Simulation summary

r2SCAN+rVV10 run on MgMnN2 [R-3m] finished: ρ = 4.96 g/cm3, energy relative to competing phases = -190 meV/atom, E_coh = 4.65 eV per atom
DFT-r2SCAN run on MAX-phase Nb2GaC(10-10) surface finished: r2SCAN-calculated hydrogen adsorption energy ΔE_H = -0.47 eV
DFT-r2SCAN run on ZrMoP [P-62m] finished: B_0 = 206 GPa
DFT-r2SCAN run on δ-AuSn [P63/mmc] finished: ΔE_f = -0.13 eV per atom [experiment: formation enthalpy = -30.8 kJ/mol (solution calorimetry)]
r2SCANh run on Cu15 N32 Na1 P16 [No. 82] finished: magnetization M = 0.00 μB/atom
r2SCAN+U run on Ba4 Mo3 O10 [No. 139] finished: ΔE_f = -2.68 eV per atom
DFT-r2SCAN run on B3 Hf1 Nb1(010) surface [No. 63] (remark: on (010), next to Nb) finished: H2O dissociated-state energy with the fragments next to each other (r2SCAN meta-GGA) = -3.37 eV
r2SCAN+rVV10 run on ordered ZnSn0.5Ge0.5As2(101) surface [No. 82] finished: surface energy per unit area = 0.83 J m⁻²
r2SCAN+rVV10 run on In1 Pt2 Te3 [No. 164] finished: ΔE_f = -0.48 eV per atom
rev-vdW-DF2 run on Al1 As1 O3 [No. 62] finished: ΔE_f = -2.07 eV per atom
the study of doping limits (r2SCAN, against HSE06's band edges) run on Al1 Na1 Te2 [No. 140] finished: n-type doping limit below the conduction band minimum = 0.84 eV, p-type Fermi level limit above E_v = -0.14 eV, doping limit (lesser of n-type and p-type) = -0.14 eV
RPBE run on Fe2 Ir1(103) surface [No. 123], slab: large finished: E_ad of H using RPBE = -0.52 eV, CH3 adsorption energy (RPBE) = 0.61 eV, RPBE ΔΔE_ads (H − CH3) = -1.14 eV